Simulation summary

Compound  Symmetry  Case  Method  Computed E_gap [eV]  measured
stishovite (SiO2)  -  -  GGA-PBEsol  5.32  optical gap = 8.75 eV (single crystal, 290 K, optical absorption threshold)
tetragonal BaO2  I4/mmm  +3% uniaxial strain along [110], other dimensions held  HSE06@PBE  3.83  -
rhombohedral Zn3In2O6  R3m  -  GGA-PBEsol  0.55  Zn3In2O6 (lamellar, wurtzite-type ZnO slabs interspersed with InO3 lamella, R-3m): band gap = 2.6 eV
orthorhombic La2Ti2O7  Cmc2_1  under biaxial strain of -0.75% in the (001) plane  GGA-PBE  3.05  unstrained La2Ti2O7 (P21): optical gap = 4.0 eV